crystal & space group & theory & calculated band-gap energy [eV] & measured \\
\hline
InVO$_{4}$-V & - & HSE06 & 3.0 & - \\
Ta2VB4C & R-3m & r²SCAN & 0.0 & - \\
monoclinic Na$_{2}$SnO$_{2}$ & #14 & HSE06 & 2.8 & - \\
ellisite (Tl$_{3}$AsS$_{3}$) & - & HSE06 & 1.7 & - \\
tetragonal InPS$_{4}$ & #82 & G0W0 with spin-orbit coupling & 3.9 & band gap = 3.44 eV \\
orthorhombic Rb$_{2}$AgBi & #63 & r²SCAN & 1.1 & - \\
monoclinic NaGeClF$_{2}$ & #11 & HSE06 & 4.2 & - \\
tetragonal ordered Ga$_{0.5}$Al$_{0.5}$Cl$_{2}$ & #121 & HSE06 & 5.0 & - \\
defect chalcopyrite ZnGa2Te4 & I-4 & r²SCAN & 1.5 & band gap = 1.35 eV (defect chalcopyrite, 298 K, structure uncertain) \\
orthorhombic SrI$_{2}$ & #62 & HSE06 & 4.7 & - \\
rhombohedral Li$_{3}$YF$_{6}$ & #146 & HSE06 & 9.9 & - \\
orthorhombic LiBr·H$_{2}$O & #51 & HSE06 & 5.8 & - \\
CsAl2OF5 & I41md & HSE06 & 7.0 & - \\
orthorhombic Cs$_{2}$As$_{4}$O$_{7}$ & #51 & HSE06 & 4.1 & - \\
hexagonal KHg(CO$_{3}$)F & #174 & DD-r2SCANH with spin-orbit coupling & 5.0 & - \\
NiAs-type BaO & #194 & DD-r2SCANH with spin-orbit coupling & 4.7 & BaO (rocksalt, Fm-3m): band gap = 4.0 eV \\